{"compound": "La4NiGa3", "space_group": "Pmm2", "method": "r²SCAN", "volume [Å3/atom]": 26.4}
{"compound": "C11H9Cl2N3O", "space_group": "P-1, No. 2", "method": "r2SCAN+rVV10", "volume [Å3/atom]": 10.9}
{"compound": "CoPd7", "space_group": "Fm-3m, No. 225", "method": "r²SCAN", "volume [Å3/atom]": 14.6}
{"compound": "BaGaF6", "space_group": "R-3m, No. 166", "method": "r²SCAN", "volume [Å3/atom]": 14.1}
{"compound": "C9H20N4", "space_group": "Cmc21, No. 36", "measured": "volume 8.17 Å³/atom (200 K, diffraction)", "method": "r2SCAN+rVV10", "volume [Å3/atom]": 7.7}
{"compound": "SrAu2ZnSn", "space_group": "I-4m2, No. 119", "method": "r²SCAN", "volume [Å3/atom]": 23.2}
{"compound": "Fr3OsF7", "space_group": "P4/mbm, No. 127", "method": "r²SCAN", "volume [Å3/atom]": 21.9}
{"compound": "HgGaPaBr6", "space_group": "P-31c, No. 163", "method": "r2SCAN+rVV10", "volume [Å3/atom]": 37.9}
{"compound": "Pd6PtAg", "space_group": "Fm-3m", "method": "r²SCAN", "volume [Å3/atom]": 15.2}
{"compound": "EuSnBr4", "space_group": "R-3m", "method": "r2SCAN+rVV10", "volume [Å3/atom]": 34.6}
{"compound": "RbCoPuCl6", "space_group": "P312, No. 149", "method": "r2SCAN+U", "volume [Å3/atom]": 32.2}
{"compound": "Ca2Ni2In", "space_group": "Cmmm, No. 65", "method": "r²SCAN", "volume [Å3/atom]": 21.4}
{"compound": "Sc3Ru3SiP2", "space_group": "P-62m, No. 189", "method": "r²SCAN", "volume [Å3/atom]": 15.1}
{"compound": "Sr2Pt4ZnSn3", "space_group": "P-4m2, No. 115", "method": "r²SCAN", "volume [Å3/atom]": 22.5}
{"compound": "KBiO3", "space_group": "Pn-3", "method": "r²SCAN", "volume [Å3/atom]": 16.9}
{"compound": "Pd9InGa2", "space_group": "P4/mmm", "method": "r²SCAN", "volume [Å3/atom]": 15.1}
{"compound": "La6AsP4", "space_group": "Cmcm, No. 63", "method": "r2SCAN+rVV10", "volume [Å3/atom]": 28.9}
{"compound": "Nb4V2Ga3N3", "space_group": "C2/c", "method": "r²SCAN", "volume [Å3/atom]": 13.3}
{"compound": "Cr2AsP", "space_group": "Pmmn", "method": "r²SCAN", "volume [Å3/atom]": 15.6}
{"compound": "NiSbO2Cl", "space_group": "P21/m, No. 11", "method": "r2SCAN+U+rVV10", "volume [Å3/atom]": 15.6}
{"compound": "GeI3Cl", "space_group": "Pmn21, No. 31", "method": "r2SCAN+rVV10", "volume [Å3/atom]": 42.3}
{"compound": "TaRu6Al5", "space_group": "Cmmm", "method": "r²SCAN", "volume [Å3/atom]": 13.7}
{"compound": "Th3Bi2N2", "space_group": "C2/m, No. 12", "method": "r2SCAN+rVV10", "volume [Å3/atom]": 25.3}
{"compound": "Au2SbS2", "space_group": "C2/m, No. 12", "method": "r2SCAN+rVV10", "volume [Å3/atom]": 24.2}